Calculations on Ge substituting for P in PH4I (space group P4/nmm) (1 in 8) with r²SCAN+D3(BJ) yield an a-axis length of 6.264 Å, a c of 4.713 Å, an average distance from the dopant site to its 4 nearest neighbors of 1.527 Å and a change in average atomic volume of 2.124 %. With DFT (r2SCAN), we obtain for Sb$_{4}$O$_{5}$Br$_{2}$ (space group P2$_{1}$/c) an a-axis length of 6.725 Å, a unit-cell parameter b of 5.198 Å and a c of 13.48 Å. In experiments on it, a = 6.607, b = 5.143, c = 13.47 Å (single crystal, 293 K, single-crystal X-ray diffraction, on the paper's own axes). Calculations on PdF3 (space group P321) with DFT (r2SCAN) yield an a-axis length of 5.493 Å, a c of 7.035 Å, a theoretical density of 4.429 g cm⁻³, a mean NN distance of 1.984 Å and a minimum interatomic distance of 1.971 Å. Experiment gives it a = 5.05, c = 7.08 Å (diffraction). Calculations on Cd$_\text{Ga}$ (site 4 of 4) in Ga$_{8}$P$_{7}$As (space group Fmm2) (1/24 substitution) with DFT (r2SCAN) yield an a-axis length of 7.773 Å, a unit-cell parameter b of 15.50 Å, a c of 11.00 Å, an average distance from the dopant site to its 4 nearest neighbors of 2.507 Å and a change in average atomic volume of 0.841 %. With DFT (r2SCAN), we obtain for Ca$_\text{Sr}$ in strontium palladium indium arsenide (Sr$_{2}$Pd$_{4}$InAs$_{3}$) (space group C222) (1/6 substitution) an a-axis length of 6.162 Å, a unit-cell parameter b of 6.171 Å, a c of 10.75 Å, an average distance from the dopant site to its 17 nearest neighbors of 3.401 Å and a change in average atomic volume of -0.768 %. Calculations on Ni3B (space group Cmcm) with DFT (r2SCAN) yield an a-axis length of 2.728 Å, a unit-cell parameter b of 8.083 Å and a c of 6.634 Å. Calculations on strontium rhodium platinum nitride (Sr$_{2}$RhPtN) (space group P4/mmm) with DFT (r2SCAN) yield an a-axis length of 5.345 Å and a c of 3.730 Å. Calculations on intermetallic BaAuIn$_{3}$ (space group I4mm) with DFT (r2SCAN) yield an a-axis length of 4.802 Å, a c of 12.09 Å, a theoretical density of 8.087 g cm⁻³, a mean NN distance of 2.955 Å and a minimum interatomic distance of 2.742 Å. Calculations on intermetallic Au$_{7}$In$_{6}$Sn$_{2}$ (space group R3) with DFT (r2SCAN) yield an a-axis length of 7.807 Å and a c of 20.05 Å. With DFT (r2SCAN), we obtain for Al$_\text{Ga}$ in lanthanum copper gallium germanide (LaCu$_{2}$GaGe) (space group P4/nmm) (12.5% Al doping) an a-axis length of 4.221 Å, a c of 10.16 Å, an average distance from the dopant site to its 4 nearest neighbors of 2.498 Å and a change in average atomic volume of 0.071 %. With DFT (r2SCAN), we obtain for Mg4Zn4S5Se3 (space group P3m1) an a-axis length of 3.976 Å and a c of 26.09 Å. Calculations on intermetallic Ba$_{5}$Sr$_{2}$Ca$_{5}$ (space group C2/m) with DFT (r2SCAN) yield an a-axis length of 14.20 Å, a unit-cell parameter b of 6.737 Å and a c of 14.14 Å. With DFT-PBEsol, we obtain for Ga$_\text{Sn}$ (site 1 of 4) in Pb$_{4}$Sn$_{4}$S$_{7}$Se (space group Pm) (1/8 substitution) an a-axis length of 8.230 Å, a unit-cell parameter b of 4.108 Å, a c of 11.68 Å, an average distance from the dopant site to its 6 nearest neighbors of 2.871 Å and a change in average atomic volume of -1.254 %. With DFT (r2SCAN), we obtain for Zn$_\text{Sn}$ in hexagonal Mn$_{3}$Sn (1/6 substitution) an a-axis length of 5.729 Å, a c of 4.594 Å, an average distance from the dopant site to its 12 nearest neighbors of 2.812 Å and a change in average atomic volume of -1.446 %. With DFT (r2SCAN), we obtain for intermetallic Ti$_{3}$TaRu$_{4}$ (space group P4/mmm) an a-axis length of 3.089 Å, a c of 12.36 Å, a theoretical density of 10.27 g cm⁻³, a mean NN distance of 2.665 Å and a minimum interatomic distance of 2.646 Å. With DFT (r2SCAN), we obtain for Co$_\text{Rh}$ in intermetallic Y$_{2}$Ir$_{3}$Rh (space group R$\bar{3}$m) (1/4 substitution) an a-axis length of 5.337 Å, a c of 12.88 Å, an average distance from the dopant site to its 6 nearest neighbors of 2.582 Å and a change in average atomic volume of -1.032 %.